Computed values

cubic HfZn3 in Pm-3m, no. 221 was studied in SOGGA (remark: without LO-TO splitting), where its highest optical phonon frequency at Γ equals 201 cm^-1. Within optB88-vdW, trigonal KIrTe2 in P-3m1, no. 164 is found to have a formation energy per atom of -0.48 eV atom⁻¹. Within DFT-r2SCAN, tetragonal HfVSi in P4/nmm, no. 129 is found to have a DOS within ~0.2 eV of E_F of 0.418 states/eV per atom, a direction-averaged Drude plasma frequency of 3.827 eV, a Drude ħω_p (ab-plane component) of 4.255 eV, a c-axis Drude plasma frequency of 2.779 eV, an orientationally averaged ρλ figure of merit of 16.89 10⁻¹⁶ Ω m² and a ρ_0λ within the basal plane of 13.66 10⁻¹⁶ Ω m². Within PET-OMat-S (machine-learned potential), rhombohedral RbK2ScCl6 in R-3, no. 148 is found to have a cell volume per atom of 33.3 Å^3/atom. trigonal magnesia (MgO) in P3m1, no. 156 was studied in vdW-DF-cx, where its cell volume per atom equals 12.4 Å^3/atom. As measured, MgO (Fm-3m) has a volume of 9.34 Å³/atom (296 K, diffraction). orthorhombic Ca2Zn2Al in Immm, no. 71 was studied in DFT-HSE06, where its Debye temperature from elastic constants equals 359.9 K. Within WC, trigonal Mg6S5Se in P-3m1, no. 164 is found to have a computed band gap of 1.99 eV. orthorhombic magnesium chromate (MgCrO4) in Cmcm, no. 63 was studied in SCAN, where its cell volume per atom equals 11.9 Å^3/atom. In the lab, it shows a volume of 11.78 Å³/atom (diffraction). rhombohedral Rb4SeTe in R-3m, no. 166 was studied in PET-OMat-S (machine-learned potential) (remark: without LO-TO splitting), where its highest optical phonon frequency at Γ equals 96 cm^-1. monoclinic BaCuYSe3 in P2_1/m, no. 11 was studied in PET-MAD-S 1.6 (machine-learned potential) (remark: without LO-TO splitting), where its highest optical phonon frequency at Γ equals 210 cm^-1. Within SCAN+rVV10, tetragonal SbAsO4 in I4_1/a, no. 88 is found to have a cell volume per atom of 12.0 Å^3/atom. In experiments on SbAsO4 (P21/m), the volume is 14.65 Å³/atom (diffraction). Within GFN1-xTB (tight binding), Ga3VO7 in R3m (+2% biaxial strain in the (11-20) plane, other dimensions held) is found to have an energy difference ΔE with respect to the unstrained lattice of 6.813 meV/atom and an average in-plane stress (tensile positive) of 4.390 GPa. Within DFT (LDA), Zr2CO in R3m is found to have a cell volume per atom of 12.3 Å^3/atom. Within HISS, tetragonal NaAgCdSiTe4 in I-4, no. 82 is found to have a computed minimum direct band gap of 2.400 eV. Within optB86b-vdW, monoclinic Mg6Zr2NbPb3 in C2/m, no. 12 is found to have a DOS within ~0.4 eV of E_F of 0.555 states/eV per atom. Within BLYP, tetragonal NbVF6 in I4/mmm, no. 139 is found to have a DOS within ~0.4 eV of E_F of 0.550 states/eV per atom and a largest local spin magnetic moment μ_spin of 2.404 μB. Within DFT-HSE06, tetragonal W4Rh in I4/m, no. 87 is found to have a lowest zone-center optical phonon frequency (negative if imaginary) of 110.9 cm^-1. Within SevenNet-l3i5 (machine-learned potential), hexagonal Hf2GeN in P6_3/mmc, no. 194 is found to have a c44 of 79.62 GPa, a Poisson's ratio (Hill) of 0.336, an isotropic aggregate V_P of 4.689 km/s, a polycrystalline shear wave velocity of 2.332 km/s and a Debye temperature from elastic constants of 314.8 K. monoclinic Sn5SSe4 in C2/m, no. 12 (on the lattice of Pb5SSe4) was studied in DFT-HSE06, where its computed band gap equals 0.00 eV. Within DFT-r2SCAN, antiperovskite La3InO in Pm-3m (+2.25% uniaxial strain along [110], other dimensions held) (remark: without LO-TO splitting) is found to have a highest optical phonon frequency at Γ of 324 cm^-1. Within DFT-HSE06, Zr3Si3N8 in R-3m is found to have a cell volume per atom of 10.8 Å^3/atom. Within DFT (LDA), TiSn2Se6 in C2/m (-3.6% uniaxial strain along [010]) (remark: without LO-TO splitting) is found to have a highest optical phonon frequency at Γ of 269 cm^-1. Within DFT-HSE06, tetragonal W5Mo in P4/mmm, no. 123 is found to have a computed band gap of 0.00 eV. Within HISS, L21 Co2FeAl (-3% biaxial strain in the (001) plane) is found to have a net magnetic moment μ of 1.32 μB/atom. In experiments on unstrained Co2FeAl (Fm-3m), the saturation moment per atom is 1.38 μB (at 4.2 or 5 K).